AM05 gives TaNbBi2 (space group C2, No. 5) (remark: doubtful: it includes the strain energy of another functional's geometry) a formation energy of 0.4 eV per atom.
PBEsol0 predicts that zinc-blende AlAs (space group F-43m, No. 216) has a computed smallest direct gap of 3.186 eV. As measured, AlAs (F-43m) has a smallest direct gap of 3.0 eV (298 K).
GFN1-xTB (tight binding) predicts that Al5As4Sb (space group R3m, No. 160) (+0.8% [0001] uniaxial strain) has a volume of 22 Å³ per atom.
DFT (r2SCAN) predicts that PrN (space group Fm-3m, No. 225) (ε_biax = -0.5% in the (001) plane) has a magnetic moment of 1.0 μB per atom.
MACE-MPA-0 (machine-learned potential) gives GeSb2Te4 (space group R3m) (remark: doubtful: it includes the strain energy of another functional's geometry) an energy relative to the I-4m2 structure of -93.59 meV/atom.
DFT (PBE) predicts that an ultrathin sheet of HfSTe (biaxially strained in plane by +1.5%) has a mean distance to the nearest neighbour of 2.696 Å, a height between the outermost atoms of 3.350 Å, a shortest distance from Hf to its first shell of neighbours of 2.572 Å and a longest distance from Hf to its first shell of neighbours of 2.572 Å.
mBJ predicts that Al2SiO5 (space group C2/c, No. 15) has a computed band gap of 7.7 eV. When Al2SiO5 (Pnma) is measured, the band gap is 9.1 eV (single crystal, XPS valence edge plus core-level electron energy loss onset).
DFT (PBEsol) gives CaC2-type LaC2 (-0.8% [001] uniaxial strain) a lattice constant a of 3.892 Å, a lattice constant c of 6.477 Å, a density of 5.515 g/cm³, a mean distance to the nearest neighbour of 1.726 Å, a shortest distance from C to its first shell of neighbours of 1.294 Å and a longest distance from C to its first shell of neighbours of 1.294 Å. As measured, unstrained LaC2 (CaC2 type, I4/mmm) has a density of 5.32 g/cm³. As measured, unstrained LaC2 (body-centred tetragonal, I4/mmm) has a = 3.95, c = 6.585 Å.
LDA (VWN) predicts that VI2 (space group P-3m1) (remark: doubtful) has an electron effective mass of 0.73 electron masses.
WC predicts that cubic RbMgF3 has a Poisson's ratio (Hill average) of 0.239, a longitudinal speed of sound in a polycrystal of 5.654 km/s, a transverse speed of sound in a polycrystal of 3.310 km/s and an elastic Debye temperature of 459.2 K.
PBE0 gives defect chalcopyrite HgAl2Te4 (at 2 GPa) a computed smallest direct gap of 2.825 eV.
SevenNet-0 (machine-learned potential) gives Mg2SnSiAs4 (space group I-4, No. 82) a lowest optical phonon at the zone centre (negative if imaginary) of 62.38 cm⁻¹.
DFT (PBE) predicts that B3 ZnO (remark: doubtful) has a mean electronic relative permittivity of 5.954. In experiments on ZnO (P63mc), the electronic permittivity is 3.7 (optical frequencies).
WC gives rock-salt ZrS (space group Fm-3m) (remark: doubtful) a density of states within about 0.2 eV of the Fermi level of 0.677 states/eV per atom.
DFT (PBE) predicts that Li9Ge4 (space group P63/mmc, No. 194) (+1.2% [0001] uniaxial strain) has a volume of 16 Å³ per atom. Experimentally, unstrained Li9Ge4 (Cmcm) has a volume of 16.61 Å³/atom (diffraction).
DFT (PBE) gives HfZrCrN3 (space group Imm2, No. 44) (at 8 GPa) (remark: doubtful) a computed band gap of 0.0 eV.
MACE-MPA-0 (machine-learned potential) gives Ga2AlSb3 (space group I-4m2, No. 119) (ε_biax = -3% in the (001) plane) (remark: without LO-TO splitting) a highest zone-center phonon of 301 cm⁻¹.
DFT (r2SCAN) gives CaGaGeH (space group P3m1, No. 156) an electron effective mass of 0.28 electron masses.
DFT (r2SCAN) predicts that AgCrSiO4 (space group Pnma) has a magnetic moment of 0.4 μB per atom.
DFT (PBE) predicts that GaBAsSb (space group R3m) has a density of 5.463 g/cm³, a mean distance to the nearest neighbour of 2.245 Å, a lattice constant a of 3.888 Å, a lattice constant c of 19.31 Å and a mean distance from the Ga site to its 4 nearest neighbours of 2.490 Å.
PET-OMat-S (machine-learned potential) predicts that GeSi3 (space group Cmcm, No. 63) has an elastic Debye temperature of 511.6 K.
DFT (PBEsol) predicts that cubic VO has a density of states within about 0.4 eV of the Fermi level of 0.649 states/eV per atom and a largest spin moment on one atom of 1.803 μB.
PET-MAD-S 1.6 (machine-learned potential) predicts that Li2CdPb (space group Fm-3m) has a formation energy of -0.3 eV per atom.
PBE0@PBE gives an ultrathin sheet of NbSeSCl2 (lattice parameters set to NbSeSBr2 values) a computed band gap of 3.0 eV.